When Pb₃GeSe₄ (space group Pm) is calculated with rVV10, the theoretical E_gap is 0.27 eV.
When the (110) surface of WTiO4 (space group Pmc21) (3.6 Å film) is calculated with HSE, the theoretical E_gap is 1.42 eV.
When the (100) surface plane of PbTe₃ (space group P4/nmm) (8.9-Å-thick slab) is calculated with HSE12, the theoretical E_gap is 0.00 eV.
When BeNaP (space group P6₃/mmc) is calculated with HSE, the theoretical E_gap is 2.16 eV.
When the (110) surface plane of PdMoV₂ (space group P4/mmm) (6.5-Å-thick slab) is calculated with HSE, the theoretical E_gap is 0.00 eV.
When NaCN4H3O (space group Pmma) is calculated with rev-vdW-DF2, the theoretical E_gap is 4.64 eV.
When a sheet of Ag2HfCl6 (space group P-31m) (3 layers) is calculated with mTASK, the theoretical E_gap is 3.76 eV.
When the (11-20) surface of InAl4As4Sb (space group R3m) (6.2 Å film) is calculated with r²SCAN, the theoretical E_gap is 0.54 eV.
We ran HSE on LaSnSbO6 (space group P-31m) and found that its theoretical E_gap is 3.58 eV.
When the (11-20) surface of Sc4Pt3Ga (space group R-3m) (4.6 Å film) is calculated with GGA-PBEsol, the theoretical E_gap is 0.00 eV.
When the (001) surface plane of AuZr₈ (space group I4/mmm) (8.4-Å-thick slab) is calculated with GGA-PBEsol, the theoretical E_gap is 0.00 eV.
We ran mBJ on SnCdAg₂Te₂SSe (space group P1) and found that its theoretical E_gap is 0.72 eV.
We ran HSE on Mg4PdAl (space group I422) and found that its theoretical E_gap is 0.00 eV.
When the (001) surface plane of SnO₂ (space group Fd-3m) (6.7-Å-thick slab) is calculated with HSE06@PBE, the theoretical E_gap is 2.69 eV. Experiment gives bulk SnO2 (rutile, P42/mnm) a band gap of 3.8 eV (powder, UV-vis-NIR diffuse reflectance).
When the (0001) surface plane of In₄Rh₃ (space group R-3m) (21.7-Å-thick slab) is calculated with HSE, the theoretical E_gap is 0.00 eV.
When the (110) surface of SrHN (space group I4mm) (13.2 Å film) is calculated with HSE, the theoretical E_gap is 1.87 eV.
When LiRbH₂Br₄ (space group I222) is calculated with revM06, the theoretical E_gap is 6.75 eV.
We ran HSE on Zn₆CuRuCaSr (space group Cm) and found that its theoretical E_gap is 0.00 eV.
We ran MS0 on the (110) surface plane of Tl₂MgCl₄ (space group C2/m) (10.8-Å-thick slab) and found that its theoretical E_gap is 3.97 eV.
When Hf4CuP (space group P4/mcc) is calculated with optB86b-vdW, the theoretical E_gap is 0.00 eV.
We ran optB88-vdW on the (010) surface plane of Ga₂Mg₅Ba (space group Immm) (12.2-Å-thick slab) and found that its theoretical E_gap is 0.00 eV.
When CsCu3SSe (space group Cm) is calculated with LDA, the theoretical E_gap is 1.69 eV.
We ran HSE on the (010) surface plane of Cu₂SiS₃ (space group Fdd2) (16.5-Å-thick slab) and found that its theoretical E_gap is 2.02 eV. When bulk Cu2SiS3 (Cc) is measured, the band gap is 2.56 eV (powder).
When ZnMg₂O₃ (space group Cmmm) is calculated with HSE, the theoretical E_gap is 4.07 eV.